{"formula": "L10-ordered MnGa", "case": "(101) surface, 6.5 Å thick layer", "xc": "GGA-PBE", "total magnetic moment per atom [Bohr magnetons per atom]": 1.38}
{"formula": "TlSe-type TlInS₂", "case": "(100) surface, 7.7 Å thick layer", "xc": "HSE06@PBE", "calculated min. direct gap [eV]": 1.996, "experiment": "bulk TlInS2 (monoclinic layered, C2/c): smallest direct gap = 2.28 eV (300 K, optical measurements)"}
{"formula": "Pt1 S4 Sn1", "sg": "No. 12", "case": "atomically thin sheet, 1 monolayer", "xc": "HSE06@PBE", "calculated min. direct gap [eV]": 2.714}
{"formula": "B2 C1 Te1", "sg": "No. 156", "xc": "rev-vdW-DF2", "mean atomic volume [A^3/atom]": 12.8}
{"formula": "Ge2 Li2 Nb1 O10 Ta1", "sg": "No. 11", "xc": "GGA-PBE", "calculated bandgap [eV]": 3.59}
{"formula": "ordered Ga₀.₄Al₀.₆Sb", "sg": "No. 8", "case": "neutral Al vacancy (VAl) (site 2 of 3), 30-atom host supercell", "xc": "r²SCAN", "remark": "doubtful: the moment doesn't fit the electron count, so bands are partly filled on this k-mesh", "total magnetic moment per cell [μB]": 1.147, "largest single-site spin moment (m_max) [μB]": 0.128}
{"formula": "In2AlAs2Sb", "sg": "Imm2", "case": "(010) surface, 8.6 Å film", "xc": "HSE", "EA [eV]": 3.74}
{"formula": "Al8 Co1 Cu2 Rh1", "sg": "No. 89", "xc": "GGA-PBE", "remark": "doubtful: it includes the strain energy of another functional's geometry", "ΔEf [eV atom⁻¹]": -0.33}
{"formula": "ordered Cd₀.₅Zn₀.₅O", "sg": "No. 156", "case": "Y dopant on a Cd site (YCd), 1 of 9 replaced", "xc": "PET-OMat-S (machine-learned potential)", "ΔE_sub [eV]": -5.28}
{"formula": "In1 P1 S4", "sg": "No. 82", "xc": "GGA-PBEsol", "unit cell dimension a [Å]": 5.648, "c-axis length [Å]": 8.961, "experiment": "a = 5.6 Å (tetragonal)"}
{"formula": "rutile HfO2", "sg": "P42/mnm", "xc": "HSE06@PBE", "calculated min. direct gap [eV]": 5.806, "experiment": "HfO2 (phase not stated): smallest direct gap = 5.9 eV"}
{"formula": "Al6 Ti1 W1", "sg": "No. 123", "case": "neutral interstitial C (Cᵢ), 32-atom host supercell", "xc": "DFT-LDA", "density of electronic states g(E) within roughly 0.4 eV on either side of the Fermi level [states/eV per atom]": 0.343}
{"formula": "PdNiSi4", "sg": "R-3m", "xc": "GGA-PBEsol", "density of electronic states g(E) within roughly 0.4 eV on either side of the Fermi level [states/eV per atom]": 0.325}
{"formula": "Ga1 In5 Pt3", "sg": "No. 119", "case": "(100) surface, 4.5 Å thick layer", "xc": "GGA-PBE", "average distance from each atom to its closest neighbor [Å]": 2.690, "vertical distance between the film's topmost and bottommost nuclei [Å]": 2.741, "closest atom–atom distance [Å]": 2.505}
{"formula": "Cu1 La1 O1 S1", "sg": "No. 129", "case": "neutral La vacancy (VLa), 32-atom supercell, referenced to the pure elements", "xc": "PET-OMat-S (machine-learned potential)", "E_form [eV]": 8.83}
{"formula": "C2 Ge1 Si2 Sn1", "sg": "No. 156", "case": "(112̄0) surface, 6.9 Å thick layer", "xc": "DFT-LDA", "average distance from each atom to its closest neighbor [Å]": 1.960, "vertical distance between the film's topmost and bottommost nuclei [Å]": 6.788, "closest atom–atom distance [Å]": 1.774}
{"formula": "Li5ReO6", "sg": "C2/m", "xc": "GGA-PBEsol", "ΔEf [eV atom⁻¹]": -2.03}
{"formula": "Na3 O4 V1", "sg": "No. 121", "case": "(100) surface, 10.0 Å thick layer", "xc": "r²SCAN", "calculated bandgap [eV]": 3.30}
{"formula": "Hf3 S5 Se3 Zr1", "sg": "No. 6", "case": "atomically thin sheet, 1 monolayer", "xc": "DFT-LDA", "EA [eV]": 5.47}
{"formula": "CuPt-ordered InAs₀.₅Sb₀.₅", "case": "(112̄0) surface, 6.7 Å thick layer", "xc": "GGA-PBEsol", "ionization potential (IP) [eV]": 4.75}
{"formula": "In1 N6 Sc5", "sg": "No. 65", "xc": "GGA-PBE", "unit cell dimension a [Å]": 4.552, "b-axis lattice constant [Å]": 13.67, "c-axis length [Å]": 4.552}
{"formula": "MoCo2B4", "sg": "Immm", "case": "(100) surface, 7.6 Å film", "xc": "SevenNet-0 (machine-learned potential)", "surface energy γ [J m-2]": 2.54}
{"formula": "Ge2 Sn1", "sg": "No. 44", "case": "(010) surface, 6.4 Å slab, dangling bonds saturated with H", "xc": "GGA-PBE", "ionization potential (IP) [eV]": 4.72}
{"formula": "Fe1 Hg1 Pt2", "sg": "No. 123", "case": "(110) surface, 8.1 Å thick layer", "xc": "r²SCAN", "remark": "doubtful", "spin polarisation near the Fermi level [%]": -60.49}